DFT results

As measured, BaTi2O5 (C2/m) has a volume of 12.68 Å³/atom (diffraction). At the GGA-PBEsol level, barium dititanate (BaTi2O5) (space group C2/m) shows a V/N of 13 Å³/atom.
According to PET-MAD-S 1.6 (machine-learned potential), Al13C2 (space group R-3m) has a V/N of 21 Å³/atom.
At the r²SCAN level, In2BiP (space group P-4m2) shows a V/N of 32 Å³/atom.
At the rVV10 level, CF3I (space group Cmce) (at 1.5 GPa) shows a V/N of 18 Å³/atom.
At the r²SCAN level, Ba2CaRuO6 (space group I4/m) (remark: not the ground state) shows a V/N of 15 Å³/atom.
As measured, Ba3Nb2O8 (R-3m) has a volume of 17.29 Å³/atom (diffraction). At the r²SCAN level, palmierite-type Ba3Nb2O8 (space group R-3m) shows a V/N of 17 Å³/atom.
At the Stillinger-Weber (force field) level, ordered Cd0.4Hg0.6Te (space group I-4m2) shows a V/N of 34 Å³/atom.
At the GGA-PBEsol level, FePt2Ni (space group P4/mmm) (+1% uniaxial deformation along [100]) shows a V/N of 13 Å³/atom.